DFT results

crystal & symmetry & case & method & result & experimental value \\
\hline
iridium silicide IrSi & P2₁3 & - & DFT (PBE) & mass density 13.49 g/cc; mean distance to the closest neighbouring atom 2.482 Å; cell length a 4.770 Å; average of the 13 shortest interatomic distances from the Ir site 2.748 Å & IrSi (MnP type, Pnma): density = 13.067 g/cm³ (X-ray density) \\
NaLiAg2Te2 & P-3m1 & - & DFT (PBE) & mass density 5.640 g/cc; mean distance to the closest neighbouring atom 2.940 Å; cell length a 4.660 Å; unit-cell edge length c 7.841 Å; average of the 3 shortest interatomic distances from the Ag site 2.862 Å & - \\
gallium niobium sulfide GaNbS₄ & R3̄m & - & DFT (PBEsol) & mass density 4.316 g/cc; mean distance to the closest neighbouring atom 2.525 Å; cell length a 4.262 Å; unit-cell edge length c 21.34 Å; average of the 6 shortest interatomic distances from the Ga site 2.685 Å & - \\
Al3BSb4 & Cm & - & DFT (PBE) & mass density 4.432 g/cc; mean distance to the closest neighbouring atom 2.508 Å; cell length a 15.75 Å; unit cell dimension b 4.211 Å; unit-cell edge length c 7.360 Å; lattice angle β of the conventional cell 117.3 degrees & - \\
molybdenum tungsten sulfide MoWS₆ & P4mm & - & DFT (PBEsol) & mass density 3.391 g/cc; mean distance to the closest neighbouring atom 2.206 Å; cell length a 6.295 Å; unit-cell edge length c 5.835 Å; avg. 1NN shell distance (S site) 2.265 Å & - \\
NaCl-type VH & - & - & DFT (PBE) & mass density 5.622 g/cc; mean distance to the closest neighbouring atom 1.972 Å; cell length a 3.945 Å; average of the 6 shortest interatomic distances from the V site 1.972 Å & VH (phase not stated): density = 5.4 g/cm³ \\
Cr₂AlB₂ MAB phase & - & - & DFT (PBEsol) & mass density 5.484 g/cc; mean distance to the closest neighbouring atom 2.010 Å; cell length a 2.902 Å; unit cell dimension b 10.98 Å; unit-cell edge length c 2.901 Å; average of the 6 shortest interatomic distances from the Cr site 2.152 Å & a = 2.939, b = 11.06, c = 2.971 Å (powder X-ray diffraction, on the paper's own axes) \\
indium sodium oxide In₃Na₅O₄ & Pmm2 & - & DFT (PBE) & mass density 3.857 g/cc; mean distance to the closest neighbouring atom 2.270 Å; cell length a 3.524 Å; unit cell dimension b 7.839 Å; unit-cell edge length c 8.157 Å; average of the 2 shortest interatomic distances from the Na site 2.338 Å & - \\
H₄ScNF₄ & I4/mcm & - & r2SCAN+D3(BJ) & mass density 2.329 g/cc; mean distance to the closest neighbouring atom 1.511 Å; d_min(Sc–first shell) 1.983 Å; first-shell Sc bond distance (max.) 2.020 Å & - \\
La-Ag-Au-Al compound La₂Ag₃Au₃Al₄ & Amm2 & - & DFT (PBE) & mass density 8.847 g/cc; mean distance to the closest neighbouring atom 2.794 Å; cell length a 8.997 Å; unit cell dimension b 5.462 Å; unit-cell edge length c 9.932 Å; avg. 1NN shell distance (Au site) 2.813 Å & - \\
In₂PAs & P3m1 & - & DFT (PBEsol) & mass density 5.201 g/cc; mean distance to the closest neighbouring atom 2.572 Å; cell length a 4.222 Å; unit-cell edge length c 6.941 Å; average of the 4 shortest interatomic distances from the As site 2.617 Å & - \\
Hf3Ge2SiN8 & Pm & - & r2SCAN meta-GGA & mass density 6.928 g/cc; mean distance to the closest neighbouring atom 1.870 Å; cell length a 8.224 Å; unit cell dimension b 3.220 Å; unit-cell edge length c 8.287 Å; lattice angle β of the conventional cell 116.3 degrees & - \\
marcasite-type OsSb₂ & - & - & DFT (PBEsol) & mass density 11.28 g/cc; mean distance to the closest neighbouring atom 2.622 Å; cell length a 5.955 Å; unit cell dimension b 6.689 Å; unit-cell edge length c 3.206 Å; average of the 6 shortest interatomic distances from the Os site 2.648 Å & density = 11.291 g/cm³ (loellingite), a = 5.941, b = 6.687, c = 3.211 Å (diffraction, on the paper's own axes) \\
AgAlGe₂O₆ & R3̄ & - & DFT (PBEsol) & mass density 5.010 g/cc; mean distance to the closest neighbouring atom 1.964 Å; cell length a 4.952 Å; unit-cell edge length c 17.61 Å; average of the 6 shortest interatomic distances from the Al site 1.933 Å & - \\
Mg-Al-Cd compound Mg₁₄AlCd & P6̄m2 & - & DFT (PBE) & mass density 2.248 g/cc; mean distance to the closest neighbouring atom 3.118 Å; cell length a 6.337 Å; unit-cell edge length c 10.19 Å; average of the 12 shortest interatomic distances from the Cd site 3.159 Å & - \\
calcium iodide CaI₂ & Pnnm & - & DFT (PBEsol) & mass density 4.078 g/cc; mean distance to the closest neighbouring atom 3.092 Å; cell length a 7.014 Å; unit cell dimension b 7.490 Å; unit-cell edge length c 4.555 Å; average of the 3 shortest interatomic distances from the I site 3.104 Å & CaI2 (P-3m1): density = 3.96 g/cm³ (288 to 298 K) \\
In₂Al₄PAs₅ & Cm & - & DFT (PBEsol) & mass density 4.271 g/cc; mean distance to the closest neighbouring atom 2.459 Å; cell length a 15.15 Å; unit cell dimension b 4.080 Å; unit-cell edge length c 9.710 Å; lattice angle β of the conventional cell 105.7 degrees & - \\
SnSi₂O₆ & C222 & at 12 GPa & DFT (PBE) & mass density 4.197 g/cc; mean distance to the closest neighbouring atom 1.654 Å; average of the 4 shortest interatomic distances from the Sn site 1.954 Å & - \\
PtPbSi & F-43m & - & r2SCAN meta-GGA & mass density 11.26 g/cc; mean distance to the closest neighbouring atom 2.742 Å; cell length a 6.332 Å; average of the 4 shortest interatomic distances from the Pb site 2.742 Å & - \\
Hg-Ti-Pt compound HgTiPt₂ & Fm3̄m & - & DFT (PBE) & mass density 15.58 g/cc; mean distance to the closest neighbouring atom 2.807 Å; cell length a 6.481 Å; average of the 8 shortest interatomic distances from the Hg site 2.807 Å & - \\
CuGaI4 & P2/m & - & PBE+D3(BJ) & mass density 5.858 g/cc; mean distance to the closest neighbouring atom 2.808 Å; cell length a 6.604 Å; unit cell dimension b 3.988 Å; unit-cell edge length c 6.899 Å; lattice angle β of the conventional cell 90.98 degrees & - \\
orthorhombic NiSi & Pnma & - & DFT (PBE) & mass density 5.896 g/cc; mean distance to the closest neighbouring atom 2.288 Å; cell length a 5.197 Å; unit cell dimension b 3.341 Å; unit-cell edge length c 5.631 Å; shortest interatomic distance involving Ni 2.288 Å & density = 5.86 g/cm³ (B31 (MnP type)), a = 5.18, b = 3.34, c = 5.62 Å (diffraction, on the paper's own axes) \\
NbS2 & I41/a & - & DFT (PBEsol) & mass density 4.386 g/cc; mean distance to the closest neighbouring atom 2.356 Å; cell length a 11.75 Å; unit-cell edge length c 6.888 Å; average of the 3 shortest interatomic distances from the S site 2.454 Å & NbS2 (phase not stated): density = 4.6 g/cm³ \\
indium gold oxide InAuO & P4̄2m & - & DFT (PBEsol) & mass density 9.234 g/cc; first-shell O bond distance (max.) 2.192 Å & - \\
In₂GaAlP₂As₂ & Cm & - & DFT (PBE) & mass density 4.475 g/cc; mean distance to the closest neighbouring atom 2.461 Å; cell length a 13.57 Å; unit cell dimension b 8.258 Å; unit-cell edge length c 9.837 Å; lattice angle β of the conventional cell 133.6 degrees & - \\
lead calcium fluoride PbCa₂F₆ & P3̄m1 & - & DFT (PBEsol) & mass density 5.085 g/cc; mean distance to the closest neighbouring atom 2.351 Å; cell length a 3.951 Å; unit-cell edge length c 9.695 Å; average of the 8 shortest interatomic distances from the Pb site 2.512 Å & - \\
Rh-Cu compound RhCu & Pm3̄m & - & DFT (PBEsol) & mass density 10.97 g/cc; mean distance to the closest neighbouring atom 2.539 Å; cell length a 2.931 Å; average of the 8 shortest interatomic distances from the Rh site 2.539 Å & - \\
lithium barium phosphide LiBaP & P6̄m2 & - & DFT (PBE) & mass density 3.821 g/cc; mean distance to the closest neighbouring atom 2.835 Å; cell length a 4.417 Å; unit-cell edge length c 4.508 Å; average of the 3 shortest interatomic distances from the P site 2.550 Å & - \\
indium gallium aluminum phosphide In₂GaAlP₄ & Pmm2 & - & DFT (PBE) & mass density 3.980 g/cc; mean distance to the closest neighbouring atom 2.444 Å; cell length a 4.042 Å; unit cell dimension b 8.087 Å; unit-cell edge length c 5.746 Å; average of the 4 shortest interatomic distances from the P site 2.482 Å & - \\
Li-Pd-In compound Li₂PdIn & F4̄3m & - & DFT (PBEsol) & mass density 6.216 g/cc; mean distance to the closest neighbouring atom 2.732 Å; cell length a 6.310 Å; average of the 8 shortest interatomic distances from the Pd site 2.732 Å & - \\
tantalum telluride TaTe₂ & P6₃/mmc & - & PBE+D3(BJ) & mass density 9.535 g/cc; mean distance to the closest neighbouring atom 2.786 Å; cell length a 3.646 Å; unit-cell edge length c 13.20 Å; average of the 3 shortest interatomic distances from the Te site 2.786 Å & TaTe2 (C2/m): density = 9.4 g/cm³ \\
cadmium mercury zinc selenide CdHgZnSe₃ & C222 & - & DFT (PBEsol) & mass density 6.448 g/cc; mean distance to the closest neighbouring atom 2.551 Å; cell length a 5.926 Å; unit cell dimension b 18.05 Å; unit-cell edge length c 5.924 Å & - \\